DFT results

Formula; System; expt.; Method; Computed bandgap [eV]
t-VLaO4; (110) surface plane, 10.5 Å film; bulk VLaO4 (monoclinic monazite, P21/c): band gap 3.4 eV (powder, 300 K, diffuse reflectance); HSE06; 4.41